Computed values

[PBE] fluorite-type cobalt disilicide, at 3 GPa (remark: without LO-TO splitting): maximum zone-center phonon frequency (no LO-TO splitting) = 341 cm⁻¹
[HSE06@PBE] In2SeS (P-6m2): calculated lowest direct band-gap energy E_dir = 1.089 eV
[PBE+D3(BJ)] ordered Hf0.5Zr0.5Cl4 (P2, no. 3), -1% biaxial strain in the (100) plane: cell volume per atom = 27 A^3/atom
[PBE] GePb3Se4, 2D form (remark: doubtful): ionisation energy = 3.8 eV
[PBE] K2NiF4-type SRO214, +2% uniaxial strain along [100], other dimensions held: magnetic moment per atom = 0.1 μB per atom
[PET-OMAD-S (machine-learned potential)] 3R-copper(I) aluminate, -2.4% biaxial strain in the (0001) plane: cell volume per atom = 10 A^3/atom; vs experiment: unstrained CuAlO2 (R-3m): volume 10.04 Å³/atom (diffraction)
[vdW-DF] ZrSnS3Se (P3m1), -0.75% uniaxial strain along [1-100]: calculated lowest direct band-gap energy E_dir = 1.228 eV
[PBE+D3(BJ)] Nb2S3Se5Sn2 (P3m1, no. 156): cell volume per atom = 22 A^3/atom
[LDA] ordered SnS0.75Se1.25 (Cm, no. 8), Cm order with 54% unlike pairs (remark: doubtful: it includes the strain energy of another functional's geometry): formation energy = -0.4 eV/atom
[MACE-MPA-0 (machine-learned potential)] Zr5CuPb3 intermetallic (P63/mcm, no. 193), -1% biaxial strain in the (0001) plane: cell volume per atom = 22 A^3/atom
[vdW-DF-cx] ordered HgTe0.5S0.5 (R-3m, no. 166), on the lattice of Pb2TeS: Fermi-level density of states = 0.694 states/eV per atom
[PBE+D3(BJ)] WMoS2Se2 (P-3m1): lattice parameter a = 3.214 Å, unit-cell parameter c = 24.89 Å, calculated density = 7.484 g/cm3, mean nearest-neighbour (NN) spacing = 2.448 Å
[r²SCAN] barium strontium titanium oxide Ba2SrTi3O9 (P4/mmm, no. 123): formation energy = -3.5 eV/atom
[PBE] PtNi3Si4 (Pm), -1.5% biaxial strain in the (001) plane, other dimensions held: DOS near EF (about ±0.2 eV) = 0.265 states/eV per atom
[HSE06] Ru4SiGe3 (R3): calculated lowest direct band-gap energy E_dir = 0.787 eV
[PBE] GdAgPb (P63/mmc), on the lattice of GdCuPb: mean nearest-neighbour (NN) spacing = 2.881 Å, mean distance d_avg of the 3 nearest atoms from the Ag site = 2.681 Å
[PBEsol] europium iridium germanide EuIrGe3 (I4mm, no. 107): calculated density = 9.695 g/cm3, mean nearest-neighbour (NN) spacing = 2.565 Å, lattice parameter a = 4.388 Å, unit-cell parameter c = 10.00 Å, mean distance d_avg of the 17 nearest atoms from the Eu site = 3.340 Å; vs experiment: a = 4.43, c = 10.041 Å (tetragonal BaNiSn3-type, powder XRD)
[PET-OMat-S (machine-learned potential)] InBN2 (R3m): lowest zone-center optical phonon frequency (negative if imaginary) = 160.4 cm⁻¹
[PBEsol] tungsten titanium vanadium carbide WTi2V2C5 (R3m, no. 160), +2.4% biaxial strain in the (0001) plane, other dimensions held: calculated band gap Eg = 0.0 eV
[PET-OMat-S (machine-learned potential)] tantalum niobium carbide TaNbC (P-3m1, no. 164), -0.75% biaxial strain in the (11-20) plane: cell volume per atom = 14 A^3/atom
[PBEsol] wurtzite zinc monoselenide, +3% biaxial strain in the (0001) plane, other dimensions held (remark: doubtful): average high-frequency dielectric constant = 7.489, polarization-averaged long-wavelength refractive index = 2.737; vs experiment: unstrained ZnSe (F-43m): electronic permittivity 5.75 (286 K), refractive index 2.4 (at 2500 nm)
[PBEsol] hcp Ag (P63/mmc): DOS near EF (about ±0.2 eV) = 0.291 states/eV per atom, Fermi velocity averaged over the Fermi surface = 12.81 10⁵ m/s
[SevenNet-0 (machine-learned potential)] Sc4InN5 (R-3m), +0.8% biaxial strain in the (0001) plane: cell volume per atom = 12 A^3/atom
[PBEsol] MnTe (manganese monotelluride) (Fm-3m, no. 225) (remark: not the ground state): cell volume per atom = 22 A^3/atom; vs experiment: MnTe (P63/mmc): volume 26.62 Å³/atom (diffraction)